## CsTlBe2F8 (space group C2/m, No. 12)
r²SCAN shifted to the HSE06 gap results
photon energy at which the direct absorption coefficient reaches 1 μm⁻¹: 5.48 eV
theoretical energy difference ΔE (absorption onset minus band gap): 0.12 eV
photon energy at which the direct absorption coefficient reaches 10 μm⁻¹: 6.10 eV
α_direct at λ = 589 nm: 0.00 per μm
limiting efficiency of a 0.5-micrometre-thick solar cell based on the direct absorption spectrum: 0.0 %

## Ra3CoO5 (space group I4/mcm)
r²SCAN+U results
occupation n_3d per Co atom: 6.7
barycentre of the filled part of the Co 3d band referenced to the valence band edge E_v: -5.79 eV
occupation n_2p per O atom: 5.2
barycentre of the filled part of the O 2p band referenced to the valence band edge E_v: -2.36 eV

## Nb4Al (space group Fmmm)
r²SCAN results
average QTAIM charge of Nb: 0.04 e
average QTAIM charge of Al: -0.15 e

## Na2Zn(SO4)2·4H2O (space group P21/c)
r²SCAN results
volume per atom: 9.8 Å³ per atom
experimental value: volume = 9.85 Å³/atom (170 K, diffraction)